Simulation summary

formula  symmetry  system  method  remark  result  measured
Mg₃RhCu₂In₃  -  film, in (101̄0) orientation,, film thickness ~13 Å, plane indexed on the ordered lattice, Cd replacing the outermost In atoms  vdW-DF3-opt2  -  work function 4.23 eV  -
tetragonal bismuth oxide bromide  -  nanosheet, 3-layer stack  HSE06+D3  -  cleavage energy 0.23 J/m²  -
La2Rh2Ga  Cmce  -  PBEsol  -  cell volume per atom 21.2 Å3/atom  -
InGa4AsSb4  Imm2  -  PBEsol  -  lowest Γ-point phonon frequency excluding acoustic modes (imaginary reported as negative) 45.71 cm-1  -
CaScAuTe₃  P2₁/m  -  PET-MAD-S 1.6 (machine-learned potential)  -  compression modulus 43 GPa  -
TaW₂S₆  Cm  nanosheet, 1L  HSE06+D3(BJ)  doubtful: it includes the strain energy of another functional's geometry  formation energy per atom -0.93 eV atom⁻¹  -
SrZnBiSb  C2/m  -  HSE06  -  computed energy separation between the highest filled and lowest empty states 0.000 eV  -
SrTiO3  Imma  N substituting for O (5-fold site), 4.17% N  GW (G0W0@HSE06)  doubtful  computed maximum bandgap in the neighbourhood of the Fermi energy 1.743 eV  undoped SrTiO3 (perovskite, Pm-3m): band gap = 3.3 eV
TlMnAsI6  P312  neutral I interstitial, 27-atom cell  vdW-DF2  -  total spin moment ms of the cell 14 μ_B; highest spin magnetic moment among all atomic sites 4.222 μ_B  -
Ti₄SiC₂S  P6̄m2  neutral V_Si, cell size N_atoms = 32  r²SCAN-L  -  average DOS within approximately ±0.4 eV of the Fermi level 0.445 states/eV per atom  -
HfMoS2Te2  Cm  -  rev-vdW-DF2  -  unit-cell parameter a 6.033 Å; b lattice parameter 3.497 Å; unit cell dimension c 13.24 Å; ρ_calc 7.056 g cm⁻³; average nearest-neighbor distance 2.594 Å; mean interatomic distance between molybdenum and its 6 nearest neighbouring atoms 2.607 Å  -
Al₄Zr₂C₅  C2/m  Hg_Al (site 1 of 2), 1/12 substitution  SG4  -  average DOS within approximately ±0.4 eV of the Fermi level 0.221 states/eV per atom  -
AlVO4  Pnc2  neutral Al-on-V antisite, 24-atom cell, from the pure elements  r2SCAN  -  ΔEf 2.48 eV  -
Cs2SnCl2At2  I4/mmm  -  LDA  -  computed maximum bandgap in the neighbourhood of the Fermi energy 1.119 eV; computed energy separation between the highest filled and lowest empty states 1.119 eV  -
NbW2Mo4  I4mm  -  PBEsol  -  average DOS within approximately ±0.2 eV of the Fermi level 0.426 states/eV per atom; shear modulus (VRH average) 127.0 GPa; E_Hill 330.5 GPa; c11 492.1 GPa; c12 170.0 GPa; c13 171.1 GPa  -
NaCrSe₂(112̄0)  R3m  d_slab = 7.4 Å  HSE06  -  magnetic moment 0.75 μB per atom  -